First-principles data

Ni$_2$IrGa$_3$ (space group Cmmm), He$_{\mathrm{i}}$ center by DFT (r2SCAN) (remark: in a cell of 18 atoms) -> binding energy of a single interstitial He atom -0.88 eV, ΔV on adding one He atom 2.1 Å3
Ti$_2$Ta$_2$O$_9$ (space group C2/c), start: r²SCAN by GW (G₀W₀@r2SCAN) -> calculated band gap 4.03 eV
CuGaCl4 (space group I-4) by hybrid DFT (HSE06) -> atomic volume 28.2 Å3/atom; vs experiment: CuGaCl4 (P-42c): volume = 24.90 Å³/atom (288 K, diffraction)
Mg$_5$Sb$_4$O$_{15}$(100) (space group P1) by DFT (r2SCAN) (remark: may be polar) -> specific surface energy 1.66 J/m^2
ordered Sr$_{0.5}$Ca$_{0.5}$O$_2$ (space group P2$_1$/c) by HSEsol -> atomic volume 13.0 Å3/atom
Li$_5$Mg$_2$Cd$_2$ZnTe$_5$Br$_5$ (space group Pmm2) by DFT (r2SCAN) -> formation enthalpy -1.22 eV/atom
Ca$_2$VO$_4$(111) (space group Pbam) by DFT (r2SCAN) -> specific surface energy 0.75 J/m^2
AgHg$_2$InS$_4$ (space group I-42m) by DFT (r2SCAN) -> crystal density 6.17 g cm⁻³, decomposition energy (negative if stable) 17 meV/atom, cohesion energy 2.64 eV/atom
CsNO2 (space group P3121) by DFT (r2SCAN) -> crystal density 3.06 g cm⁻³, decomposition energy (negative if stable) 16 meV/atom, cohesion energy 3.76 eV/atom; vs experiment: CsNO2 (cubic, Pm-3m): density = 3.5 g/cm³
Pd8AsS (space group P-4), (100) surface by DFT (r2SCAN) -> r2SCAN-calculated energy of nondissociative adsorption of H$_2$ -0.43 eV
Ba$_4$Zr$_3$TiO$_{12}$ (space group P4/mmm) by a search for surface states (r2SCAN) (remark: may differ on a face or cut of like energy; the crystal distorts in a learned potential) -> calculated band gap of the surface at the semilocal level 1.35 eV
Na$_3$BO$_4$(102) (space group P2$_1$/c) by DFT (r2SCAN) -> ionization energy 3.87 eV
MgIn$_4$ON$_4$ (space group Pmn2$_1$), start: HSE06 by G₀W₀@HSE06 -> minimum direct G0W0 band gap (HSE06 starting point) 1.11 eV, minimum direct gap minus fundamental gap (G0W0 on HSE06) 0.00 eV
ZnInO(BO$_3$) (space group Pnma) by hybrid DFT (HSE06) -> calculated band gap 3.81 eV
In4Bi3Te (space group P4mm) by r2SCAN+rVV10 -> calculated band gap 0.00 eV
Y$_6$Pt$_7$Cu(4-3-11) (space group R-3) by DFT (r2SCAN) -> specific surface energy 1.22 J/m^2